Simulation summary

| formula | space group | system | theory | remark | result | measured |
|---|---|---|---|---|---|---|
| sodium carbide (NaC) | I41/acd | - | DFT (PBEsol) | - | theoretical minimum vertical band gap 3.490 eV | - |
| Li2ClBr | P3m1 | - | revPBE+D3(BJ) | without LO-TO splitting | highest-frequency Γ mode without LO–TO splitting 395 cm-1 | - |
| lead(II) fluoride (PbF2) | Fm-3m | +3% biaxial strain in the (111) plane | PET-OMAD-S (machine-learned potential) | - | mean atomic volume 17.5 A^3/atom | unstrained PbF2 (Fm-3m): volume 17.46 Å³/atom (diffraction) |
| Li4TiCO6 | C2 | - | DFT (PBEsol) | - | orientationally averaged effective hole mass (harmonic average) 1.963 m₀ | - |